{"formula": "ScMg3", "sg": "I-43m", "xc": "r2SCAN", "D_calc [g cm⁻³]": 2.11, "decomposition energy (negative if stable) [meV/atom]": 48, "cohesive energy [eV/atom]": 2.28, "electronic DOS g(E_F) [per eV per atom]": 0.68}
{"formula": "HfTiV2Si2", "sg": "Pmma", "xc": "r2SCAN", "net magnetization [μ_B/atom]": 0.00}
{"formula": "ScCu12Bi10GdSr12S36", "sg": "Pm", "case": "(011)-oriented surface", "xc": "r2SCAN", "surface energy per unit area [J/m2]": 0.44}
{"formula": "PtNa2As2", "sg": "Cmcm", "xc": "r2SCAN+rVV10", "atomic volume [Å³/atom]": 21.5}
{"formula": "Au2Ti3C2", "sg": "R-3m", "xc": "r2SCAN", "formation enthalpy [eV/atom]": -0.76}
{"formula": "PtPd2Fe2", "sg": "I4/mmm", "xc": "r2SCAN", "atomic volume [Å³/atom]": 14.0}
{"formula": "Sc3SiC", "sg": "Cmcm", "xc": "r2SCAN", "remark": "the magnetic order is undecided", "net magnetization [μ_B/atom]": 0.23}
{"formula": "SiO2", "sg": "Pm-3m", "xc": "r2SCAN", "high-frequency dielectric constant ε_∞ (r2SCAN)": 1.68, "measured": "SiO2 (amorphous): electronic permittivity = 2.25"}
{"formula": "C15b Ni4MgCa", "case": "(331)-oriented surface", "xc": "r2SCAN", "surface energy per unit area [J/m2]": 1.54}
{"formula": "PdMgO3", "sg": "R-3", "xc": "r2SCAN+rVV10", "D_calc [g cm⁻³]": 5.69, "decomposition energy (negative if stable) [meV/atom]": 12, "cohesive energy [eV/atom]": 4.51}
{"formula": "TiMgN2", "sg": "R-3m", "xc": "r2SCAN+rVV10", "D_calc [g cm⁻³]": 4.28, "decomposition energy (negative if stable) [meV/atom]": -126, "cohesive energy [eV/atom]": 5.71}
{"formula": "K4PO5H", "sg": "P213", "xc": "r2SCAN", "atomic volume [Å³/atom]": 17.3}
{"formula": "Ni10Pt6SiTe31", "sg": "P3m1", "xc": "r2SCAN", "formation enthalpy [eV/atom]": -0.28}
{"formula": "Fe5LaCaBa3O13", "sg": "P4/mmm", "xc": "r2SCAN+U", "net magnetization [μ_B/atom]": 0.00}
{"formula": "SnNiLu", "sg": "Pnma", "case": "(101)-oriented surface", "xc": "r2SCAN", "remark": "on (101), nearest to Ni", "r2SCAN energy of CH4 fragments coadsorbed on neighboring sites [eV]": -1.09}
{"formula": "In6Pd4RhLi5", "sg": "F-43m", "xc": "r2SCAN+rVV10", "net magnetization [μ_B/atom]": 0.00}
{"formula": "InRb7Te4", "sg": "R-3m", "xc": "r2SCAN+rVV10", "atomic volume [Å³/atom]": 49.0}
{"formula": "CdOsHf2", "sg": "P4/nmm", "xc": "r2SCAN", "net magnetization [μ_B/atom]": 0.00}
{"formula": "AlMn3I7", "sg": "R-3", "case": "(01-12)-oriented surface", "xc": "r2SCAN+U+rVV10", "surface energy per unit area [J/m2]": 0.20}
{"formula": "BeCHF2", "sg": "P-3m1", "xc": "r2SCAN+rVV10", "formation enthalpy [eV/atom]": -2.15}
{"formula": "Al7GaMn3SrTe16", "sg": "P1", "xc": "HSE06", "remark": "the magnetic order is undecided", "maximum local magnetic moment [μ_B]": 4.54, "μ_0M_s [T]": 0.06, "min(E_non-FM) − E_FM [meV per magnetic atom]": -2}
{"formula": "GaCsS2-mC64", "xc": "r2SCAN", "D_calc [g cm⁻³]": 3.87, "decomposition energy (negative if stable) [meV/atom]": -56, "cohesive energy [eV/atom]": 3.61}
{"formula": "Pb2P2S6", "sg": "P21/c", "case": "(101)-oriented surface", "xc": "r2SCAN", "surface energy per unit area [J/m2]": 0.16}
{"formula": "Cs4PtSn9", "sg": "P2/c", "xc": "r2SCAN+rVV10", "net magnetization [μ_B/atom]": 0.00}
{"formula": "Pt5Ge", "sg": "P-3m1", "case": "(10-10)-oriented surface", "xc": "r2SCAN+rVV10", "surface energy per unit area [J/m2]": 1.94}
{"formula": "V3KS6", "sg": "P-62m", "xc": "r2SCAN", "maximum local magnetic moment [μ_B]": 1.01, "μ_0M_s [T]": 0.00, "min(E_non-FM) − E_FM [meV per magnetic atom]": -40}
{"formula": "GaIn5Pt3Cs", "sg": "P-3m1", "xc": "r2SCAN+rVV10", "D_calc [g cm⁻³]": 8.55, "decomposition energy (negative if stable) [meV/atom]": 53, "cohesive energy [eV/atom]": 4.03, "electronic DOS g(E_F) [per eV per atom]": 0.43}
{"formula": "LiNiBi", "sg": "P63/mmc", "case": "(10-12) surface, no spin", "xc": "r2SCAN+rVV10", "work function [eV]": 4.04}
{"formula": "Ru2CaO6", "sg": "P-31m", "xc": "HSE06", "computed minimum direct band gap [eV]": 2.52, "computed fundamental gap including spin–orbit effects [eV]": 2.32}
{"formula": "Ba11Ca7B12N24", "sg": "C2/m", "xc": "HSE06", "computed bandgap [eV]": 3.31}
{"formula": "Al2MgSi2As2", "sg": "R-3m", "xc": "HSE06+D3", "net magnetization [μ_B/atom]": 0.00}
{"formula": "monoclinic wolframite NbScO4", "xc": "HSE06", "computed minimum direct band gap [eV]": 5.20, "computed fundamental gap including spin–orbit effects [eV]": 5.14, "measured": "optical gap = 4.8 eV (from a fit with excitons, not a Tauc plot, at room temperature, by diffuse reflectance, on a powder), band gap = 4.8 eV (monoclinic wolframite-type, powder, UV-vis diffuse reflectance)"}